Q: What does LAK give for InLa$_{2}$Ni$_{2}$ in P4/mbm (shear strain of +3% between the [110] and [001] directions)?
A: The electronic DOS in a window of about ±0.2 eV centered on the Fermi energy is 0.670 states/eV per atom.

Q: What does RPBE give for Ag$_{2}$In in P6$_{3}$/mmc?
A: The electronic DOS in a window of about ±0.2 eV centered on the Fermi energy is 0.224 states/eV per atom.

Task: estimate the vdW-DF-cx result for AlB2-type B$_{2}$Hf in P6/mmm.
Answer: electronic DOS in a window of about ±0.2 eV centered on the Fermi energy 0.099 states/eV per atom

Task: estimate the r²SCAN+rVV10 result for δ2-MoN.
Answer: electronic DOS in a window of about ±0.2 eV centered on the Fermi energy 0.445 states/eV per atom and Fermi-surface average of v$_{F}$ 7.289 10⁵ m/s

Q: What does PBE give for ZnSnPBi in Pmm2?
A: The electronic DOS in a window of about ±0.2 eV centered on the Fermi energy is 0.190 states/eV per atom and the Fermi-surface average of v$_{F}$ is 4.001 10⁵ m/s.

Task: estimate the LDA result for PtTe$_{4}$V in P2/m (uniaxially strained by -0.75% along [001]).
Answer: electronic DOS in a window of about ±0.2 eV centered on the Fermi energy 0.665 states/eV per atom, spin polarisation of the electronic states near the Fermi level 54.29 % and maximum local spin moment 1.621 μB

Task: estimate the LDA (VWN) result for HfMoSe₄ (hafnium molybdenum selenide) in P2/m.
Answer: electronic DOS in a window of about ±0.2 eV centered on the Fermi energy 0.590 states/eV per atom

Task: estimate the PBEsol result for Ge$_{4}$Nb$_{3}$Sn in Pmm2.
Answer: electronic DOS in a window of about ±0.2 eV centered on the Fermi energy 0.600 states/eV per atom

Q: What does PBE give for ClMn$_{2}$P in P3m1 (spin-polarized, FM)?
A: The electronic DOS in a window of about ±0.2 eV centered on the Fermi energy is 0.736 states/eV per atom, the Fermi-surface average of v$_{F}$ is 1.711 10⁵ m/s, the spin polarisation of the electronic states near the Fermi level is -51.53 % and the maximum local spin moment is 3.556 μB.

Task: estimate the PBEsol result for LaLiO$_{6}$Ta$_{2}$ in P4/mmm.
Answer: electronic DOS in a window of about ±0.2 eV centered on the Fermi energy 0.274 states/eV per atom

Q: What does r²SCAN+rVV10 give for GeSiTiZr in Pm?
A: The electronic DOS in a window of about ±0.2 eV centered on the Fermi energy is 0.245 states/eV per atom.

Q: What does optB88-vdW give for CoGe$_{3}$Hf$_{3}$Pd$_{2}$ in Amm2?
A: The electronic DOS in a window of about ±0.2 eV centered on the Fermi energy is 0.597 states/eV per atom.

Task: estimate the PW91 result for CdLaNiSi in Cmmm.
Answer: electronic DOS in a window of about ±0.2 eV centered on the Fermi energy 0.718 states/eV per atom

Q: What does LDA give for WC-type TeZr (ε$_{biax}$ = +0.75% in the (0001) plane) (remark: doubtful)?
A: The electronic DOS in a window of about ±0.2 eV centered on the Fermi energy is 0.158 states/eV per atom.

Q: What does LDA give for SrBi2 in Cmcm (remark: doubtful)?
A: The electronic DOS in a window of about ±0.2 eV centered on the Fermi energy is 0.397 states/eV per atom.

Task: estimate the PBE result for Ag$_{5}$Cd$_{4}$Mg in P4/mmm (ε$_{biax}$ = -2% in the (110) plane).
Answer: electronic DOS in a window of about ±0.2 eV centered on the Fermi energy 0.245 states/eV per atom

Task: estimate the LDA result for Hf$_{2}$Se$_{6}$Sn in Immm (pressurized to 4 GPa).
Answer: electronic DOS in a window of about ±0.2 eV centered on the Fermi energy 0.404 states/eV per atom

Q: What does r2SCAN give for TaWMo2 in P2/m?
A: The electronic DOS in a window of about ±0.2 eV centered on the Fermi energy is 0.377 states/eV per atom and the Fermi-surface average of v$_{F}$ is 7.743 10⁵ m/s.

Task: estimate the PBE result for Fe$_{2}$Si in P6$_{3}$/mmc.
Answer: electronic DOS in a window of about ±0.2 eV centered on the Fermi energy 0.921 states/eV per atom, spin polarisation of the electronic states near the Fermi level -36.91 % and maximum local spin moment 2.349 μB

Task: estimate the TPSS result for AsNb$_{2}$P in Imm2 (uniaxially strained by -0.5% along [100]) (remark: doubtful).
Answer: electronic DOS in a window of about ±0.2 eV centered on the Fermi energy 0.177 states/eV per atom

Q: What does LAK give for Bh CoPt?
A: The electronic DOS in a window of about ±0.2 eV centered on the Fermi energy is 0.805 states/eV per atom, the Fermi-surface average of v$_{F}$ is 4.384 10⁵ m/s, the spin polarisation of the electronic states near the Fermi level is -67.72 % and the maximum local spin moment is 2.147 μB.
When CoPt (P4/mmm) is measured, the ordered moment is 1.7 μB (powder, for Co, neutron diffraction).

Q: What does PBEsol give for AgNb in R-3m?
A: The electronic DOS in a window of about ±0.2 eV centered on the Fermi energy is 0.855 states/eV per atom, the Fermi-surface average of v$_{F}$ is 5.700 10⁵ m/s and the total energy with respect to the Pmma structure is 22.68 meV/atom.

Q: What does PBE give for CuTiZr in I4mm (in the unit cell of HfZrCu)?
A: The electronic DOS in a window of about ±0.2 eV centered on the Fermi energy is 0.700 states/eV per atom and the Fermi-surface average of v$_{F}$ is 3.006 10⁵ m/s.

Task: estimate the PBE result for bcc Ta.
Answer: electronic DOS in a window of about ±0.2 eV centered on the Fermi energy 1.351 states/eV per atom, Fermi-surface average of v$_{F}$ 5.887 10⁵ m/s, modulus of rigidity (Hill average) 65.70 GPa, VRH-averaged elastic modulus E 177.3 GPa, single-crystal elastic constant C11 265.7 GPa and single-crystal elastic constant C12 162.1 GPa
In the lab, Ta (Im-3m) shows a shear modulus of 68.9 GPa (fiber), a Young's modulus of 186 GPa (bulk), a C11 of 260.23 GPa (cubic, single crystal, 298 K) and a C12 of 161.1 GPa (bcc, single crystal, 300 K).